Within RPBE, cubic Mo3Ru (space group Fm-3m, cubic) is found to have a V/N of 16 Å3/atom.
SrTaO3 (space group R-3m) was studied in r2SCAN meta-GGA, where its V/N equals 13 Å3/atom.
Within r2SCAN meta-GGA, NiAgAl3 (space group P3m1) is found to have a V/N of 15 Å3/atom.
orthorhombic ordered Ca3Si0.75Ge0.25O (space group Pmm2, orthorhombic) was studied in SevenNet-0+D3(BJ) (machine-learned potential), where its V/N equals 20 Å3/atom.
Within DFT (PBEsol), trigonal YSc2N3 (space group P-3m1, trigonal) is found to have a V/N of 12 Å3/atom.
trigonal CaMg2Bi2 (space group P-3m1, trigonal) was studied in MACE-MPA-0 (machine-learned potential), where its V/N equals 31 Å3/atom. Measurements on it find a volume of 29.57 Å³/atom (173 K, diffraction).
orthorhombic FeCoPt2 (space group Pmmm, orthorhombic) was studied in MACE-MPA-0 (machine-learned potential), where its V/N equals 14 Å3/atom.
Pb2Ge2Se2STe3 (space group Cm) was studied in PET-MAD-S 1.6 (machine-learned potential) (remark: doubtful: it relaxed to a cell whose proportions differ from the given one's by over 8%), where its V/N equals 30 Å3/atom.
trigonal Pb3Hf2TiO9 (space group P3m1, trigonal) was studied in SevenNet-0 (machine-learned potential), where its V/N equals 14 Å3/atom.
alpha-W was studied in AM05, where its V/N equals 16 Å3/atom. Experimentally, it has a volume of 15.85 Å³/atom (diffraction).
Within DFT (PBE), orthorhombic SiO2 (space group Pna2_1, orthorhombic) is found to have a V/N of 15 Å3/atom. Experimentally, SiO2 (P3221) has a volume of 12.56 Å³/atom (298 K, diffraction).
SnSiO4 (space group I41md) was studied in rigid-ion Morse (force field), where its V/N equals 10 Å3/atom.
Within MACE-MPA-0+D3(BJ) (machine-learned potential), ZnCdIn4O8 (space group F-43m) is found to have a V/N of 14 Å3/atom.
rhombohedral Re3WS4Se4 (space group R3m, rhombohedral) was studied in PBE+D3(BJ), where its V/N equals 18 Å3/atom.
hexagonal CsTaTe3 (space group P6_3/mmc, hexagonal) was studied in DFT (PBEsol), where its V/N equals 34 Å3/atom.
Within DFT-LDA, romarchite (SnO) is found to have a V/N of 17 Å3/atom. As measured, it has a volume of 18.13 Å³/atom (296 K, diffraction).
Within PET-MAD-S 1.6 (machine-learned potential), cubic Li3Mg5 (space group Im-3m, cubic) is found to have a V/N of 21 Å3/atom.
Within PET-OMat-S (machine-learned potential), orthorhombic ordered Zr1.5Ti0.5N (space group Amm2, orthorhombic) is found to have a V/N of 15 Å3/atom.
hexagonal BP (space group P6_3/mmc, hexagonal) was studied in r2SCAN+rVV10, where its V/N equals 16 Å3/atom. Measurements on BP (F-43m) find a volume of 11.68 Å³/atom (diffraction).
monoclinic HfCl4 (space group P2/c, monoclinic) was studied in optB88-vdW, where its V/N equals 27 Å3/atom. Experimentally, it has a volume of 27.35 Å³/atom (diffraction).
tetragonal Ba2ZrPbO6 (space group P4/mmm, tetragonal) was studied in SevenNet-0+D3(BJ) (machine-learned potential), where its V/N equals 16 Å3/atom.
tetragonal Hf2Ge (space group I4/mcm, tetragonal) was studied in DFT (PBEsol), where its V/N equals 19 Å3/atom.
Within PET-MAD-S 1.6+D3(BJ) (machine-learned potential), monoclinic ordered YInGa1.5Al0.5N4 (space group Pm, monoclinic) is found to have a V/N of 14 Å3/atom.
monoclinic Ta4NbMoC6 (space group Cm, monoclinic) was studied in DFT (PBEsol), where its V/N equals 11 Å3/atom.
rhombohedral NaNCO (space group R3m, rhombohedral) was studied in SevenNet-0 (machine-learned potential), where its V/N equals 15 Å3/atom. When NaNCO (R3m) is measured, the volume is 13.93 Å³/atom (diffraction).
Within DFT (PBE), orthorhombic CaMgTi4O8 (space group Amm2, orthorhombic) is found to have a V/N of 10 Å3/atom.
wurtzite SnC was studied in PET-OMAD-S+D3(BJ) (machine-learned potential), where its V/N equals 16 Å3/atom.
Within DFT (PBEsol), gahnite (ZnAl2O4) is found to have a V/N of 9 Å3/atom. Measurements on it find a volume of 9.44 Å³/atom (diffraction).
Within SevenNet-0 (machine-learned potential), Li5ReO6 (space group C2/m) is found to have a V/N of 9 Å3/atom. In experiments on it, the volume is 8.70 Å³/atom (diffraction).
Within DFT (PBE), monoclinic ordered In0.5Ga0.25Al0.25As (space group Cm, monoclinic) is found to have a V/N of 26 Å3/atom.
Within DFT (PBEsol), orthorhombic RhTe2 (space group Pnnm, orthorhombic) is found to have a V/N of 24 Å3/atom. As measured, RhTe2 (Pa-3) has a volume of 22.27 Å³/atom (diffraction).
Within MACE-MPA-0 (machine-learned potential), orthorhombic Nb3AlCN3 (space group Pmm2, orthorhombic) is found to have a V/N of 11 Å3/atom.